Calculated properties

Task: estimate the G0W0 from HSE06 result for KBaB5O9 in P21/c (on the r2SCAN structure).
Answer: calculated band gap 8.68 eV

When Th2S3 (Pnma) is measured, the volume is 23.61 Å³/atom (diffraction).
Task: estimate the vdW-DF3-opt2 result for Th2S3 in Pnma.
Answer: volume 22.9 Å³ per atom